Mg2HgZn2Se5 (I-4m2), (100) surface, 8.3 Å film
functional: HSE06
VBM depth below vacuum: 6.07 eV

MgSiO3 post-perovskite, Ag_Si center, substitution level 1/6
functional: PET-OMat-S (machine-learned potential)
substitution energy: 9.30 eV

monoclinic SnCl2 (C2/m)
functional: LDA
calculated width of the largest electronic gap close to EF: 1.916 eV
calculated HOMO-LUMO gap: 1.916 eV
measured: SnCl2 (Pnma): band gap 3.9 eV (300 K, diffuse reflectance)

(101) tetragonal TiCuSn4 surface (P4/mcc), thickness t = 4.2 Å
functional: HSE06
calculated energy band gap: 0.00 eV

monoclinic Mg3Hf2TaN6 (C2/m)
functional: MS1
density of electronic states g(E) within roughly 0.4 eV on either side of the Fermi level: 0.159 states/eV per atom

orthorhombic La2Au3Cu (Pmm2), Cd_Au center (next to 3 Au), substitution level 1/12
functional: PBEsol
density of electronic states g(E) within roughly 0.4 eV on either side of the Fermi level: 0.698 states/eV per atom

tetragonal BaPd3Ga4 (P4/mmm)
functional: HSE03
density of electronic states g(E) within roughly 0.4 eV on either side of the Fermi level: 0.390 states/eV per atom
GH: 16.17 GPa
Young's modulus (Voigt–Reuss–Hill average): 45.01 GPa
single-crystal elastic constant C11: 120.6 GPa
single-crystal elastic constant C12: 39.35 GPa
single-crystal elastic constant C13: 52.28 GPa

rhombohedral La8GeSe4S3 (R-3m), Br_Se center (site 2 of 2), doped with 25% bromine
functional: PBEsol
density of electronic states g(E) within roughly 0.4 eV on either side of the Fermi level: 0.513 states/eV per atom

NbMo5Pt2 (P-4m2), Pd substituting for Pt, 1 in 8
functional: r2SCAN+SOC
density of electronic states g(E) within roughly 0.4 eV on either side of the Fermi level: 1.007 states/eV per atom

(001) orthorhombic BiAlO3 surface (Pcca), thickness t = 9.8 Å
functional: r2SCAN+D4
conduction band minimum below the vacuum level: 3.35 eV

hexagonal CaY3 (P6_3/mmc)
functional: r2SCAN
unit-cell parameter a: 7.431 Å
c-axis length: 5.842 Å

tetragonal Mg3Pt12Au (P4/mmm), Zn_Mg center (site 1 of 2), substitution level 1/6
functional: WC
density of electronic states g(E) within roughly 0.4 eV on either side of the Fermi level: 0.813 states/eV per atom

Hf3N4 (C2/m), Zr substituting for Hf (site 2 of 2), 1 in 12
functional: r2SCAN
unit-cell parameter a: 10.58 Å
lattice parameter b: 3.204 Å
c-axis length: 5.640 Å
⟨dNN⟩ (dopant site, 6-fold coordination): 2.226 Å
change in average atomic volume: 0.263 %

tetragonal Ti2Rh9Cu (P4/mmm), neutral Va_Cu center, simulation box of 48 atoms
functional: PBEsol
density of electronic states g(E) within roughly 0.4 eV on either side of the Fermi level: 0.954 states/eV per atom

orthorhombic Sr2PtH6 (Cmce)
functional: r2SCAN
calculated energy band gap: 1.50 eV

tetragonal Ag2Cu (P4/mmm), neutral Ag_Cu center, simulation box of 24 atoms
functional: HLE17
density of electronic states g(E) within roughly 0.4 eV on either side of the Fermi level: 0.244 states/eV per atom

YMoN3 (P21/m), (110) surface, 8.9 Å film
functional: mBEEF
conduction band minimum below the vacuum level: 3.99 eV

Ni2CuAl5 (R3m), (11-20) surface, 5.6 Å film
functional: MACE-MPA-0 (machine-learned potential)
surface energy: 1.21 J/m²

α-NbO2 (I4_1/a), neutral Va_O center (site 2 of 4), simulation box of 48 atoms
functional: r2SCAN
mean outward displacement of first-shell atoms from the defect site: -0.130 Å
greatest distance moved by any host atom: 0.400 Å

trigonal TaWSSe3 (P-3m1), P_Se center (site 2 of 3), substitution level 1/18
functional: r2SCAN+D3(BJ)
unit-cell parameter a: 3.336 Å
c-axis length: 25.67 Å
⟨dNN⟩ (dopant site, 3-fold coordination): 2.425 Å
change in average atomic volume: -0.240 %

(110) tetragonal Cr5Al surface (P4/mmm), thickness t = 8.1 Å
functional: PBEsol+DMFT
largest long-lived d-shell local moment in the paramagnetic state: 3.869 μB
instantaneous d-shell moment (maximum over sites): 4.056 μB

Ba2MgAu4Zn3 (P-4m2)
functional: TASK
density of electronic states g(E) within roughly 0.4 eV on either side of the Fermi level: 0.442 states/eV per atom

(001) monoclinic Ta2NbMo8 surface (C2/m), thickness t = 6.8 Å
functional: PBEsol
density of electronic states g(E) within roughly 0.2 eV on either side of the Fermi level: 1.010 states/eV per atom

(110) tetragonal Ti5Pd3 surface (P4/mmm), thickness t = 6.1 Å
functional: r2SCAN
density of electronic states g(E) within roughly 0.2 eV on either side of the Fermi level: 1.194 states/eV per atom

orthorhombic TaWS4 (Pmmn), vanadium dopant on a Ta site, substitution level 1/4
functional: r2SCAN+D3(BJ)-ATM
substitution energy: 0.68 eV

(010) orthorhombic ZnSnO3 surface (Pnc2), thickness t = 15.6 Å
functional: PBEsol
calculated minimum direct energy gap: 0.860 eV
measured: bulk ZnSnO3 (R-3): optical gap 3.7 eV (at an unstated temperature, by optical absorption)

(10-10) hexagonal MgSc2N surface (P6_3/mmc), thickness t = 11.1 Å
functional: LDA
calculated energy band gap: 0.00 eV

MoPt2Si2Ge, thin film exposing the (010) face, thickness: approx. 9 Å, indexing: ordered cell, substitution: Ni for outermost Si
functional: PBEsol
density of electronic states g(E) within roughly 0.2 eV on either side of the Fermi level: 1.035 states/eV per atom

Au5Zn2Al2 (C2/m), (110) surface, 8.2 Å film
functional: r2SCAN
average distance from each atom to its closest neighbor: 2.571 Å
film thickness t from the outermost nuclear positions: 7.536 Å
minimum atomic pair distance r_min: 2.530 Å

hexagonal V3Se4 (P6_3/m)
functional: PET-OMat-S (machine-learned potential)
average volume per atom: 19.3 Å3/atom
measured: V3Se4 (C2/m): volume 18.24 Å³/atom (diffraction)

Mg2Ir3Sb, thin film exposing the (10-10) face, ca. 8 Å thick, in the ordered crystal's own setting
functional: PBEsol
work function: 4.23 eV

BaAuIn2Ge (I4mm), (100) surface, 7.0 Å film
functional: LDA
surface energy: 0.80 J/m²